First-principles data

At the PET-MAD-S 1.6 (machine-learned potential) level, KLaTe2 (R-3m) shows a mean lattice thermal conductivity at 300 K of 2.396 W/(m K), a lattice thermal conductivity across the c axis at 300 K of 2.875 W/(m K), a lattice thermal conductivity along the c axis at 300 K of 1.436 W/(m K) and a mean lattice thermal conductivity at 300 K with a single isotope of each element of 2.433 W/(m K). According to r²SCAN, CsZnSb (R3m) has a mean lattice thermal conductivity at 300 K of 1.690 W/(m K), a lattice thermal conductivity across the c axis at 300 K of 2.062 W/(m K), a lattice thermal conductivity along the c axis at 300 K of 0.946 W/(m K) and a mean lattice thermal conductivity at 300 K with a single isotope of each element of 1.720 W/(m K). At the PET-OMat-S (machine-learned potential) level, MgZn3Te4 (Pmm2) shows a mean lattice thermal conductivity at 300 K of 10.88 W/(m K) and a mean lattice thermal conductivity at 300 K with a single isotope of each element of 11.17 W/(m K). At the PBEsol level, MgZnSe2 (R-3m) (biaxial ε∥ = -1%, (0001) plane) (remark: doubtful) shows a mean lattice thermal conductivity at 300 K of 1.505 W/(m K), a lattice thermal conductivity across the c axis at 300 K of 1.478 W/(m K), a lattice thermal conductivity along the c axis at 300 K of 1.559 W/(m K) and a mean lattice thermal conductivity at 300 K with a single isotope of each element of 1.515 W/(m K). According to PET-MAD-S 1.6 (machine-learned potential), InAlN2 (P-4m2) (remark: doubtful) has a mean lattice thermal conductivity at 300 K of 112.1 W/(m K), a lattice thermal conductivity across the c axis at 300 K of 126.9 W/(m K), a lattice thermal conductivity along the c axis at 300 K of 82.64 W/(m K) and a mean lattice thermal conductivity at 300 K with a single isotope of each element of 113.5 W/(m K). At the PET-OMat-S+D3(BJ) (machine-learned potential) level, PbSb2O6-type CaSb2O6 (P-31m) (-4.5% biaxial strain in the (0001) plane) shows a mean lattice thermal conductivity at 300 K of 11.95 W/(m K), a lattice thermal conductivity across the c axis at 300 K of 14.01 W/(m K), a lattice thermal conductivity along the c axis at 300 K of 7.825 W/(m K) and a mean lattice thermal conductivity at 300 K with a single isotope of each element of 12.07 W/(m K). According to r²SCAN, 3R β-CuCNS (R3m) (remark: doubtful: two programs disagree under PBEsol) has a mean lattice thermal conductivity at 300 K of 3.192 W/(m K), a lattice thermal conductivity across the c axis at 300 K of 2.460 W/(m K), a lattice thermal conductivity along the c axis at 300 K of 4.655 W/(m K) and a mean lattice thermal conductivity at 300 K with a single isotope of each element of 3.200 W/(m K). At the PET-OMat-S+D3(BJ) (machine-learned potential) level, Rb2HgO2 (I4/mmm) shows a mean lattice thermal conductivity at 300 K of 1.565 W/(m K), a lattice thermal conductivity across the c axis at 300 K of 1.214 W/(m K), a lattice thermal conductivity along the c axis at 300 K of 2.267 W/(m K) and a mean lattice thermal conductivity at 300 K with a single isotope of each element of 1.569 W/(m K). In experiments on GaSb (F-43m), the thermal conductivity is 0.33 W/(cm K) (zincblende). According to PET-OMat-S (machine-learned potential), zinc blende GaSb (F-43m) has a mean lattice thermal conductivity at 300 K of 25.27 W/(m K) and a mean lattice thermal conductivity at 300 K with a single isotope of each element of 25.82 W/(m K). According to PET-OMat-S (machine-learned potential), OsSbS (P21/c) has a mean lattice thermal conductivity at 300 K of 25.20 W/(m K) and a mean lattice thermal conductivity at 300 K with a single isotope of each element of 25.93 W/(m K). According to PET-OMAD-S (machine-learned potential), KMgAs (P4/nmm) has a mean lattice thermal conductivity at 300 K of 3.095 W/(m K), a lattice thermal conductivity across the c axis at 300 K of 4.008 W/(m K), a lattice thermal conductivity along the c axis at 300 K of 1.268 W/(m K) and a mean lattice thermal conductivity at 300 K with a single isotope of each element of 3.147 W/(m K). According to PET-OMAD-S (machine-learned potential), antiperovskite Ca3NBi (pressurized to 2 GPa) has a mean lattice thermal conductivity at 300 K of 4.828 W/(m K) and a mean lattice thermal conductivity at 300 K with a single isotope of each element of 4.892 W/(m K). At the PET-OMat-S (machine-learned potential) level, TiSiC2 (P-4m2) (pressurized to 10 GPa) shows a mean lattice thermal conductivity at 300 K of 57.80 W/(m K), a lattice thermal conductivity across the c axis at 300 K of 73.21 W/(m K), a lattice thermal conductivity along the c axis at 300 K of 26.97 W/(m K) and a mean lattice thermal conductivity at 300 K with a single isotope of each element of 60.93 W/(m K). At the PET-OMAD-S (machine-learned potential) level, Sc2InAlN4 (R-3m) (biaxial ε∥ = -1.5%, (0001) plane) shows a mean lattice thermal conductivity at 300 K of 11.50 W/(m K), a lattice thermal conductivity across the c axis at 300 K of 14.03 W/(m K), a lattice thermal conductivity along the c axis at 300 K of 6.446 W/(m K) and a mean lattice thermal conductivity at 300 K with a single isotope of each element of 11.51 W/(m K). According to r²SCAN, CdHg2STe2 (P3m1) (remark: doubtful: two programs disagree under PBEsol) has a mean lattice thermal conductivity at 300 K of 0.684 W/(m K), a lattice thermal conductivity across the c axis at 300 K of 0.739 W/(m K), a lattice thermal conductivity along the c axis at 300 K of 0.574 W/(m K) and a mean lattice thermal conductivity at 300 K with a single isotope of each element of 0.686 W/(m K). At the PET-MAD-S 1.6 (machine-learned potential) level, InGa5PSb5 (P3m1) shows a mean lattice thermal conductivity at 300 K of 10.01 W/(m K), a lattice thermal conductivity across the c axis at 300 K of 11.28 W/(m K), a lattice thermal conductivity along the c axis at 300 K of 7.465 W/(m K) and a mean lattice thermal conductivity at 300 K with a single isotope of each element of 10.13 W/(m K). As measured, unstrained BaTiO3 (P4mm) has a thermal conductivity of 6.2 W/(m K) (300 K), a thermal conductivity of 5.5 W/(m K) (in the basal plane, 300 K, steady state) and a thermal conductivity of 2.6 W/(m K) (single crystal, along c, 295 K, frequency-domain thermoreflectance). According to PET-OMAD-S (machine-learned potential), rhombohedral BaTiO3 (R3m) (+0.8% biaxial strain in the (0001) plane) has a mean lattice thermal conductivity at 300 K of 6.216 W/(m K), a lattice thermal conductivity across the c axis at 300 K of 6.508 W/(m K), a lattice thermal conductivity along the c axis at 300 K of 5.631 W/(m K) and a mean lattice thermal conductivity at 300 K with a single isotope of each element of 6.237 W/(m K). At the PET-MAD-S 1.6+D3(BJ) (machine-learned potential) level, Sc2InN3 (P-3m1) (pressurized to 4 GPa) shows a mean lattice thermal conductivity at 300 K of 18.97 W/(m K), a lattice thermal conductivity across the c axis at 300 K of 20.31 W/(m K), a lattice thermal conductivity along the c axis at 300 K of 16.28 W/(m K) and a mean lattice thermal conductivity at 300 K with a single isotope of each element of 18.99 W/(m K). According to PET-OMat-S (machine-learned potential), rock salt BaSe (Fm-3m) has a mean lattice thermal conductivity at 300 K of 6.448 W/(m K) and a mean lattice thermal conductivity at 300 K with a single isotope of each element of 6.576 W/(m K). At the PET-MAD-S 1.6 (machine-learned potential) level, Mg4ZnO5 (R-3m) (pressurized to 12 GPa) shows a mean lattice thermal conductivity at 300 K of 23.98 W/(m K), a lattice thermal conductivity across the c axis at 300 K of 28.84 W/(m K), a lattice thermal conductivity along the c axis at 300 K of 14.26 W/(m K) and a mean lattice thermal conductivity at 300 K with a single isotope of each element of 26.25 W/(m K). At the r²SCAN level, MgCd2C3N6 (C2/m) shows a mean lattice thermal conductivity at 300 K of 6.388 W/(m K) and a mean lattice thermal conductivity at 300 K with a single isotope of each element of 6.435 W/(m K). Measurements on HgTe (F-43m) find a thermal conductivity of 2 W/(m K) (298 K, undoped). According to r²SCAN, HgTe (F-43m) (-1% strain applied along the [110] axis) (remark: doubtful: the differences between the cells may be largely numerical noise or rounding) has a mean lattice thermal conductivity at 300 K of 1.251 W/(m K) and a mean lattice thermal conductivity at 300 K with a single isotope of each element of 1.253 W/(m K). At the PET-OMAD-S (machine-learned potential) level, ScAl5N6 (P3m1) (+1.5% biaxial strain in the (0001) plane) shows a mean lattice thermal conductivity at 300 K of 93.74 W/(m K), a lattice thermal conductivity across the c axis at 300 K of 116.6 W/(m K), a lattice thermal conductivity along the c axis at 300 K of 48.10 W/(m K) and a mean lattice thermal conductivity at 300 K with a single isotope of each element of 93.82 W/(m K). At the PET-OMat-S (machine-learned potential) level, CaP (P-6m2) shows a mean lattice thermal conductivity at 300 K of 5.044 W/(m K), a lattice thermal conductivity across the c axis at 300 K of 5.541 W/(m K), a lattice thermal conductivity along the c axis at 300 K of 4.050 W/(m K) and a mean lattice thermal conductivity at 300 K with a single isotope of each element of 5.111 W/(m K).